Simulation summary

[rev-vdW-DF2] GaBN2 [Amm2, #38]: volume = 11 Å³/atom
[GGA-PBEsol] MgZrPdAg intermetallic [F-43m, #216]: volume = 18 Å³/atom
[PET-OMat-S (machine-learned potential)] Y4CoNi2Ga intermetallic [Pmm2, #25]: volume = 21 Å³/atom
[TM] copper nickel telluride Cu3NiTe4 [P-43m, #215]: volume = 22 Å³/atom
[GGA-PBEsol] Pd2Ni intermetallic [I4/mmm, #139]: volume = 13 Å³/atom
[PET-OMAD-S+D3(BJ) (machine-learned potential)] ordered Cu2MgSi0.5Ge0.5Se4 [Amm2, #38]: volume = 21 Å³/atom
[GGA-PBEsol] Sc4CoSb [C2/c]: volume = 21 Å³/atom
[PET-MAD-S 1.6 (machine-learned potential)] Ag4In2SbAsSe8 [Cm, #8]: volume = 28 Å³/atom
[GGA-PBEsol] ErCuPb [P63mc]: volume = 22 Å³/atom
[r²SCAN] ZrNiZn3 intermetallic [P21/m, #11]: volume = 15 Å³/atom
[r²SCAN] IrCoNiAl3 intermetallic [Amm2, #38]: volume = 12 Å³/atom
[r²SCAN] silver antimony sulfide [Pnma, #62]: volume = 24 Å³/atom; vs expt.: AgSbS2 (C2/c): volume 23.17 Å³/atom (diffraction)
[PET-OMat-S (machine-learned potential)] Cu6Pd2Sn3 intermetallic [C2/m, #12]: volume = 15 Å³/atom
[HSE] ordered In0.5Ga0.5As0.5Sb0.5 [P3m1, #156]: volume = 29 Å³/atom
[PET-OMat-S (machine-learned potential)] Ru4FeIr4 intermetallic [I4/mmm, #139]: volume = 14 Å³/atom
[r²SCAN] CdScBi intermetallic [P4/nmm, #129]: volume = 27 Å³/atom